Computed values

## SrRu2O6 (space group P-31m)
GAM results
remark: without LO-TO splitting
ω_max(Γ): 616 1/cm
observed: highest zone-centre phonon 632.5 cm⁻¹ (layered hexagonal, Ru honeycomb, powder, 300 K, polarized Raman)

## AuCu2VSe4 (space group P-42m, no. 111)
r2SCAN results
remark: without LO-TO splitting
ω_max(Γ): 331 1/cm

## BaSrCuO2Se (space group I4/mmm), +1.5% biaxial strain in the (001) plane, other dimensions held
r2SCAN results
remark: without LO-TO splitting
ω_max(Γ): 430 1/cm

## VFe4AlGe2 (space group R-3m, no. 166), on the lattice of VFe4AlSi2
PET-OMat-S (machine-learned potential) results
remark: without LO-TO splitting
ω_max(Γ): 378 1/cm

## RbAgZnS2 (space group C2/c, no. 15)
r2SCAN results
remark: without LO-TO splitting
ω_max(Γ): 332 1/cm

## HfPtCuZn (space group F-43m), on the lattice of TaPtCuZn
HSE06 results
remark: without LO-TO splitting
ω_max(Γ): 187 1/cm

## AgInGa4S4Se4 (space group P-42m), +1.5% shear strain between [110] and [001]
HSE06 results
remark: without LO-TO splitting
ω_max(Γ): 356 1/cm

## CdRuNiPb (space group F-43m)
HSE06 results
remark: without LO-TO splitting
ω_max(Γ): 176 1/cm

## LiCuAl2S4 (space group I-4, no. 82)
PBEsol results
remark: without LO-TO splitting
ω_max(Γ): 434 1/cm

## hcp Al (space group P63/mmc), +0.8% uniaxial strain along [0001]
vdW-DF2 results
remark: without LO-TO splitting
ω_max(Γ): 259 1/cm

## Ba2Mg2As2O (space group I4/mmm, no. 139)
PBEsol results
remark: without LO-TO splitting
ω_max(Γ): 381 1/cm

## wurtzite-derived Mg2PN3, +0.5% uniaxial strain along [001]
PBEsol results
remark: without LO-TO splitting
ω_max(Γ): 985 1/cm

## BiTeS (space group C2/m), +1.2% uniaxial strain along [010]
PET-OMAD-S (machine-learned potential) results
remark: without LO-TO splitting
ω_max(Γ): 209 1/cm

## CdSc3N (space group Pm-3m, no. 221)
HSE06 results
remark: without LO-TO splitting
ω_max(Γ): 435 1/cm

## Ag2TeI4 (space group I4/m, no. 87)
GFN1-xTB (tight binding) results
remark: without LO-TO splitting
ω_max(Γ): 169 1/cm

## HfTi2N2 (space group Immm, no. 71), at 10 GPa
PBEsol results
remark: without LO-TO splitting
ω_max(Γ): 667 1/cm

## SnPbGe4 (space group Imm2), +4.5% shear strain between [010] and [100]
r2SCAN results
remark: without LO-TO splitting
ω_max(Γ): 271 1/cm

## AlBiSe (space group P21/m, no. 11), -2.4% uniaxial strain along [010]
r2SCAN+D3(BJ) results
remark: without LO-TO splitting
ω_max(Γ): 399 1/cm

## Ag4Al (space group Immm, no. 71)
PBEsol results
remark: without LO-TO splitting
ω_max(Γ): 216 1/cm

## ordered NbSe0.75S0.25 (space group P-6m2, no. 187), at 5 GPa
PET-OMat-S (machine-learned potential) results
remark: without LO-TO splitting
ω_max(Γ): 341 1/cm

## WV3S8 (space group P-6m2, no. 187), on the lattice of WMo3S8
rVV10 results
remark: without LO-TO splitting
ω_max(Γ): 409 1/cm

## ZrMn2 (space group I4/mmm)
PBEsol results
remark: without LO-TO splitting
ω_max(Γ): 323 1/cm

## AlVO4 (space group F-43m, no. 216), +1% biaxial strain in the (001) plane
PBEsol results
remark: without LO-TO splitting
ω_max(Γ): 1009 1/cm

## MgCd2Be2Te5 (space group I-4m2, no. 119)
r2SCAN results
remark: without LO-TO splitting
ω_max(Γ): 458 1/cm

## SrRhSn (space group P4/nmm, no. 129), +2% uniaxial strain along [110]
r2SCAN results
remark: without LO-TO splitting
ω_max(Γ): 185 1/cm

## ScInAu2O6 (space group P2/m, no. 10)
SevenNet-0 (machine-learned potential) results
remark: without LO-TO splitting
ω_max(Γ): 704 1/cm

## Y3Cd2Ag (space group P4/mmm)
PET-MAD-S 1.6 (machine-learned potential) results
remark: without LO-TO splitting
ω_max(Γ): 153 1/cm

## MgLa2Y (space group I-4m2, no. 119)
HISS results
remark: without LO-TO splitting
ω_max(Γ): 181 1/cm

## Ru3Rh2Ag (space group P3m1, no. 156)
PBEsol results
remark: without LO-TO splitting
ω_max(Γ): 242 1/cm

## YNi3Ga2 (space group Cmmm, no. 65)
PBEsol results
remark: without LO-TO splitting
ω_max(Γ): 307 1/cm

## Na2InYI6 (space group R3, no. 146)
PBEsol results
remark: without LO-TO splitting
ω_max(Γ): 163 1/cm

## chalcopyrite ZnSiAs2
r2SCAN results
remark: without LO-TO splitting
ω_max(Γ): 396 1/cm